| Compound | Symmetry | expt. | Theory | Remark | Cell volume per atom [Å^3/atom] |
|---|---|---|---|---|---|
| perovskite gadolinium manganite | - | volume 11.59 Å³/atom (diffraction) | r2SCAN+U | - | 11.7 |
| wolframite-type magnesium tungstate | P2/c | volume 10.98 Å³/atom (diffraction) | PBEsol, at 300 K with vibrations, on the crystal relaxed again in that | - | 11.1 |
| CrB-type ZrPt | - | ZrPt (Pm-3m): volume 18.13 Å³/atom (diffraction) | B3LYP | - | 19.7 |
| perovskite YTiO₃ | - | volume 11.55 Å³/atom (293 K, diffraction) | RPBE | - | 12.0 |
| zincblende boron phosphide | F4̄3m | volume 11.77 Å³/atom (diffraction) | SCAN | - | 11.6 |
| K₂Ce(PO₄)₂ | I4₁/amd | volume 15.86 Å³/atom (diffraction) | revPBE | - | 17.0 |
| spinel ZnFe2O4 | Fd-3m | volume 10.74 Å³/atom (diffraction) | r2SCAN+D4 | - | 10.8 |
| chalcopyrite silver gallium telluride | - | volume 29.51 Å³/atom (diffraction) | DFT-HSE06 | - | 30.9 |
| orthorhombic I | Cmce | volume 41.15 Å³/atom (100 K, diffraction) | DFT-HSE06 | - | 48.6 |
| uvarovite garnet Ca₃Cr₂Si₃O₁₂ | - | volume 10.79 Å³/atom (diffraction) | revPBE | - | 11.4 |
| rocksalt ytterbium monosulfide | - | volume 22.87 Å³/atom (diffraction) | MS2 | - | 20.9 |
| trinickel silicide (Ni₃Si) | Pm3̄m | - | rVV10 | - | 10.9 |
| AuCu3-type YPd₃ | - | volume 16.89 Å³/atom (diffraction) | revPBE+D3 | - | 16.5 |
| LaIn₃ | Pm3̄m | - | PBE+D3 | - | 26.4 |
| GaF3 | R-3c | volume 11.77 Å³/atom (293 K, diffraction) | PBE0 | - | 12.2 |
| Cs₂CdGe₃Se₈ | P2₁2₁2₁ | volume 31.10 Å³/atom (293 K, diffraction) | B3LYP | it relaxed far from the starting structure | 38.4 |